First-principles data

When Ga2O4V (space group No. 74) is calculated with r²SCAN+U, the E_form is -2.17 eV per atom.

We ran r²SCAN+U on ilmenite-type MnO3Sn (space group No. 148) and found that its E_form is -1.98 eV per atom.

We ran r²SCAN+rVV10 on BaGa2Se2Te2 (space group No. 66) and found that its E_form is -1.08 eV per atom.

We ran r²SCANh on CuLiO (space group No. 139) and found that its E_form is -1.33 eV per atom. In the lab, it shows a formation enthalpy of -391.9 kJ/mol (powder, 298 K, oxide melt drop solution calorimetry).

We ran r²SCAN on scheelite CaO4W and found that its E_form is -2.88 eV per atom. In the lab, it shows a formation enthalpy of -387 kcal/mol (298 K).

When half-Heusler BiPdSc is calculated with SCAN, the E_form is -0.99 eV per atom.

When AlCMn2 (space group No. 194) is calculated with r²SCAN, the E_form is -0.20 eV per atom.

We ran r²SCAN on B4Mg (space group No. 62) and found that its E_form is -0.17 eV per atom. When it is measured, the formation enthalpy is -105.1 kJ/mol (298 K).

When Ga2N2TaTi3 (space group No. 156) is calculated with r²SCAN, the E_form is -1.18 eV per atom.

We ran r²SCAN on B4Mn4Y (space group No. 13) and found that its E_form is -0.37 eV per atom.

When FeB-type BMn is calculated with r²SCAN+rVV10, the E_form is -0.50 eV per atom. In the lab, BMn (Pnma) shows a formation enthalpy of -75.3 kJ/mol (298 K).

We ran HSE on LaCd3(CN2)2F5 (space group Cm) and found that its E_form is -1.46 eV per atom.